First-principles data

DFT-PBEsol gives tungsten a volume of 16 Å³ per atom. As measured, it has a volume of 15.85 Å³/atom (diffraction).
DFT-PBE gives beryllium oxide in Fm3̄m, no. 225 a volume of 6 Å³ per atom. As measured, BeO (P63mc) has a volume of 6.90 Å³/atom (diffraction).